DFT results

Al$_{2}$As$_{6}$GaIn$_{3}$ in Cm, monoclinic was studied in TPSS, where its onset energy of strong light absorption (abs. coeff. 10/μm) equals 1.794 eV, its 589 nm reflectivity equals 40.88 %, its real part of the complex refractive index at 589 nm equals 4.231, its extinction coefficient k at 589 nm equals 1.123, its real part of the complex refractive index at 193 nm equals 1.055 and its extinction coefficient k at 193 nm equals 2.423.
Within PBEsol, BiFNiPb in P4/nmm, tetragonal (uniaxially strained by +1.5% along [001]) is found to have an average volume per atom of 20.0 Å^3/atom.
Within vdW-DF-cx, the Sc-Au-Hg compound Sc3Au2Hg in P4/mmm, #123 is found to have a density of electronic states g(E) within roughly 0.2 eV on either side of the Fermi level of 0.791 states/eV per atom.
Within r²SCAN, Hf$_{2}$Mn$_{2}$Si$_{4}$VZr in Cm, monoclinic (remark: doubtful: the average over energy may be far from the value at the Fermi level itself, and can even change the other way) is found to have a density of electronic states g(E) within roughly 0.2 eV on either side of the Fermi level of 0.625 states/eV per atom.
Within HSE06, Nb15Co in Cmmm is found to have a density of electronic states g(E) within roughly 0.4 eV on either side of the Fermi level of 0.969 states/eV per atom.
Within r²SCAN+rVV10, C10H14FeN4O12 in P-1 is found to have a maximum spin magnetic moment on a single atom of 3.625 Bohr magnetons.
Within PBEsol, AlBaGeH in P3m1, trigonal (uniaxially strained by +1.5% along [0001]) is found to have an average volume per atom of 20.9 Å^3/atom. In experiments on unstrained AlBaGeH (P3m1), the volume is 21.32 Å³/atom (300 K, diffraction).
Within r²SCAN, BaSn in P6$_{3}$/mmc, hexagonal (remark: doubtful) is found to have a density of electronic states g(E) within roughly 0.2 eV on either side of the Fermi level of 0.937 states/eV per atom and an avg. Fermi velocity v$_{F}$ of 4.393 10⁵ m/s.
Ir$_{3}$Y$_{2}$Zr in P4/mmm, tetragonal (+1% isotropic strain within the (001) plane) was studied in BLYP (remark: doubtful), where its density of electronic states g(E) within roughly 0.2 eV on either side of the Fermi level equals 0.564 states/eV per atom.
BTe in Fmm2 was studied in HSE06+BSE, where its binding energy E$_{b}$ of the lowest-energy direct exciton equals 0.317 eV and its n at 589 nm including e–h interaction equals 3.334.
LaTa2Ge2 in I4/mmm (+0.75% biaxial strain in the (100) plane) was studied in PET-OMAD-S (machine-learned potential), where its average volume per atom equals 20.3 Å^3/atom.
Within PBEsol, C$_{4}$MoNb$_{3}$ in I4/mmm, tetragonal is found to have a wavenumber of the lowest-lying optical phonon at the Brillouin zone centre (negative if imaginary) of 166.6 cm-1.